- Sc6Sb5Se in C2/m: r2SCAN+rVV10 enthalpy of formation -1.25 eV atom⁻¹
- AlGa2Ni3 in Cmmm: DFT (PBEsol) enthalpy of formation -0.50 eV atom⁻¹
- Ti2HfSr4O10 in Cmce: HSE06 hybrid DFT calculated direct gap E_g^dir 3.48 eV, calculated band gap including spin-orbit coupling 3.40 eV, mass density 5.87 g/cc, E_hull (compound itself excluded from the hull) 13 meV atom⁻¹
- Zr5Te6 in P6_3/mmc: r2SCAN+rVV10 atomic volume 25.7 Å³/atom
- NH4Cd2F5 in Pnma: r2SCAN meta-GGA enthalpy of formation -1.69 eV atom⁻¹
- AlNbTe2I5 in C2/m: HSE06 hybrid DFT calculated bandgap energy 1.32 eV
- VBa3Se5 in I4/mcm: r2SCAN+D4 incompressibility 38 GPa
- Be3N2 (beryllium nitride) in R-3c: r2SCAN meta-GGA atomic volume 6.6 Å³/atom; vs experimental value: Be3N2 (Ia-3): volume = 6.75 Å³/atom (diffraction)
- Zn2Cd3HgTe2Se4 (100) in P-4m2: r2SCAN+rVV10 surface formation energy 0.42 J/m²
- AgMnO4 (silver permanganate) in I4_1/a: r2SCAN meta-GGA mass density 5.13 g/cc, E_hull (compound itself excluded from the hull) 106 meV atom⁻¹, cohesive energy per atom 3.85 eV atom⁻¹; vs experimental value: AgMnO4 (P21/c): density = 4.49 g/cm³ (298 K)
- MgCa3O in Pm-3m: r2SCAN meta-GGA atomic volume 24.4 Å³/atom
- AuTlTe2 in P4/mbm: HSE06 hybrid DFT atomic volume 33.5 Å³/atom
- Ba2Ca2LaFe5O13 in Ima2: r2SCAN+U calculated bandgap energy 1.34 eV
- AgBa2Li2AsTe2 (11-20) in P6_3mc: r2SCAN+rVV10 surface formation energy 0.63 J/m²
- Zr3Re2Si3C in P63/mcm, (10-10) surface: r2SCAN meta-GGA work function 4.63 eV
- Os5Nd4BaSi15 in I4: r2SCAN meta-GGA atomic volume 18.2 Å³/atom
- Au2MgI4 in P2/m: HSE06 hybrid DFT calculated direct gap E_g^dir 3.44 eV
- AlFe4Si3 (11-20) in R3: r2SCAN meta-GGA surface formation energy 2.12 J/m²
- Ga4Ir3Co in Im-3m, neutral point defect V_{Ga}: r2SCAN meta-GGA change in net magnetic moment per vacancy -1.23 μB
- Ca2HfTiO6 in P21/c: r2SCAN+U net spin moment 0.00 Bohr magnetons per atom
- Bi4Sc11MoS24 in Pm: r2SCAN meta-GGA mass density 4.37 g/cc, E_hull (compound itself excluded from the hull) 73 meV atom⁻¹, cohesive energy per atom 4.84 eV atom⁻¹
- Pt5Ni21Ta5Te10 in I4: r2SCAN meta-GGA G 43 GPa, Young modulus 108 GPa
- GaLaCaSiN4 in I-4: HSE06 hybrid DFT net spin moment 0.00 Bohr magnetons per atom
- ScGeS3 in R-3: HSE06 hybrid DFT calculated bandgap energy 2.02 eV